{"formula": "CuFe2O4", "sg": "R3m", "xc": "r2SCAN+U", "formation energy from the elements [eV per atom]": -1.39, "lab value": "CuFe2O4 (phase not stated): formation enthalpy = -966.5 kJ/mol (298 K)"}
{"formula": "NaPrTc2O6", "sg": "Pmn21", "xc": "r2SCANh", "formation energy from the elements [eV per atom]": -2.31}
{"formula": "Sr2CoTiO6", "sg": "Fm-3m, no. 225", "xc": "r2SCAN+U", "formation energy from the elements [eV per atom]": -2.66}
{"formula": "Ba2CrTaO6", "sg": "P63/mmc", "xc": "r2SCAN+U", "formation energy from the elements [eV per atom]": -3.18}
{"formula": "LiFe5O8", "sg": "F-43m, no. 216", "xc": "r2SCAN+U", "formation energy from the elements [eV per atom]": -1.74}
{"formula": "AuF3", "sg": "C2/c, no. 15", "xc": "r2SCAN+rVV10", "formation energy from the elements [eV per atom]": -1.12, "lab value": "AuF3 (P6122): formation enthalpy = -348.2 kJ/mol"}
{"formula": "ScNbO4", "sg": "P-421m, no. 113", "xc": "r2SCAN", "formation energy from the elements [eV per atom]": -3.33}
{"formula": "Li3BN2", "sg": "P42/mnm", "xc": "r2SCAN+rVV10", "formation energy from the elements [eV per atom]": -0.98, "lab value": "formation enthalpy = -534.5 kJ/mol (high-temperature oxide melt drop solution calorimetry)"}
{"formula": "Hg2SO4", "sg": "P2/c, no. 13", "xc": "r2SCAN+rVV10", "formation energy from the elements [eV per atom]": -1.08, "lab value": "formation enthalpy = -1.084 eV/atom (calorimetry)"}
{"formula": "MgIrIn2", "sg": "P42/mnm, no. 136", "xc": "r2SCAN", "formation energy from the elements [eV per atom]": -0.38}
{"formula": "V2W2GeC3", "sg": "P-6m2", "case": "no spin", "xc": "r2SCAN", "formation energy from the elements [eV per atom]": -0.24}
{"formula": "Mo3Si4N9", "sg": "P-6m2, no. 187", "xc": "PBE", "formation energy from the elements [eV per atom]": -0.83}